Calculated properties

When ZnSbAs2 (No. 8) is calculated with HSE06 hybrid DFT (remark: doubtful), the mean Fermi velocity ⟨vF⟩ is 8.720 10⁵ m/s.
We ran HSE06 hybrid DFT on NbS (I41md) (remark: without LO-TO splitting) and found that its ω_max(Γ) is 389 cm^-1.
When SrMgF4 (No. 88) is calculated with HSE06 hybrid DFT, the calculated minimum direct energy gap is 8.996 eV.
We ran TASK on GaB4As5 (No. 8) and found that its calculated Eg is 1.10 eV.
We ran AM05 on Lu2PtAl (No. 38) and found that its electronic density of states near the Fermi level (within about 0.2 eV) is 0.841 states/eV per atom and its mean Fermi velocity ⟨vF⟩ is 2.894 10⁵ m/s.
We ran r2SCAN meta-GGA on Cs2NaZnF6 (No. 225) and found that its lowest optical phonon frequency at Γ (imaginary shown as negative) is 80.86 cm^-1.
We ran DFT (PBEsol) on Mg3Cu2In (No. 123) and found that its formation enthalpy is -0.08 eV per atom.
When Cu2HgSiSeTe3 (No. 8) (uniaxially strained by -3.6% along [100], zero transverse strain) is calculated with DFT (PBEsol), the lowest optical phonon frequency at Γ (imaginary shown as negative) is 31.79 cm^-1.
We ran r2SCAN meta-GGA on Hg2SiGeSe2 (No. 7) (remark: doubtful: it relaxed to a cell whose proportions differ from the given one's by over 8%) and found that its direction-averaged hole mass mh (harmonic mean) is 0.405 m0, its maximum phonon frequency at Γ (simulation cell) is 292.8 cm^-1 and its mixing energy relative to HgGeSe and HgSiSe in the Pmn21 structure is -0.943 meV atom⁻¹.
We ran DFT (PBEsol) on CsCuCdSe2 (Cmme) and found that its compression modulus is 20 GPa.
We ran HSE06 hybrid DFT on InAl3P3Sb (No. 156) (remark: doubtful) and found that its average electron effective mass is 0.21 m0.
We ran r2SCAN+D3(BJ) on La2AlSbTe6 (No. 8) and found that its average electron effective mass is 0.28 m0.
We ran HSE06 hybrid DFT on Zr2InN (P63/mmc) (-0.75% uniaxial strain along [0001]) and found that its volume per atom is 17.3 A^3/atom.
When WRuNi2 (No. 123) is calculated with DFT (PBEsol) (remark: without LO-TO splitting), the ω_max(Γ) is 257 cm^-1.
We ran vdW-DF-cx on SrPd5 (P6/mmm) and found that its volume per atom is 18.2 A^3/atom. When it is measured, the volume is 18.37 Å³/atom (diffraction).
We ran r2SCAN meta-GGA on Zn2Sn2Bi3As (C2) and found that its formation enthalpy is -0.01 eV per atom.